Simulation summary

crystal  symmetry  case  method  volume [Å³/atom]  experiment
YFeIrSi2  No. 119  -2% biaxial strain in the (001) plane  DFT-r2SCAN  15.3  -
ZnWO4  P2/c  +1% uniaxial strain along [001]  DFT-HSE06  11.1  unstrained ZnWO4 (P2/c): volume = 11.03 Å³/atom (diffraction)